Computed values

crystal	space group	method	remark	result	experiment
zirconium pyroarsenate	R3̄	PBE	-	magnetization M 0.00 μB per atom	-
Pt₂Nb	I4/mmm	r²SCAN	-	ΔEf -0.75 eV atom⁻¹	-
Co7O12	R-3	r2SCAN+rVV10	-	ΔEf -1.24 eV atom⁻¹	-
TiBi₂O₅	Cmc2₁	PBE	-	crystallographic density Dx 6.94 g/cm3; E_hull (compound itself excluded from the hull) -15 meV atom⁻¹; E_coh per atom 5.17 eV atom⁻¹	-
ZnMgO₂	R3̄m	HSE06	-	calculated direct band gap 4.83 eV; crystallographic density Dx 5.31 g/cm3; E_hull (compound itself excluded from the hull) 64 meV atom⁻¹	ZnMgO2 (alloy, P63mc): band gap 4.5 eV (film)
Co2NbGa	Fm-3m	r²SCAN	-	crystallographic density Dx 8.96 g/cm3; E_hull (compound itself excluded from the hull) -117 meV atom⁻¹; E_coh per atom 5.03 eV atom⁻¹; total density of states (TDOS) at EF 0.20 per eV per atom	-
potassium silicide	I4̄3m	HSE06	-	calculated direct band gap 1.74 eV	-
TaCeBa₂O₆	C2/m	r²SCAN	-	bulk modulus K 134 GPa	-
CrCs₂As₂	Ibam	r2SCAN+rVV10	the magnetic order is undecided	largest atomic magnetic moment 2.65 μ_B; saturation magnetization 0.13 T; magnitude of the spin polarisation P at the Fermi energy 100 %; E(lowest non-FM order) − E(FM) 3.6 meV per magnetic atom	-
CdRh₄Y	F4̄3m	r²SCAN	-	calculated band-gap energy 0.00 eV	-
Tc₂ThO₆	P3̄1m	r²SCAN	-	cell volume per atom 13.2 Å3/atom	-
PtRaO₃	P6₃mc	r2SCANh	-	calculated band-gap energy 3.34 eV	-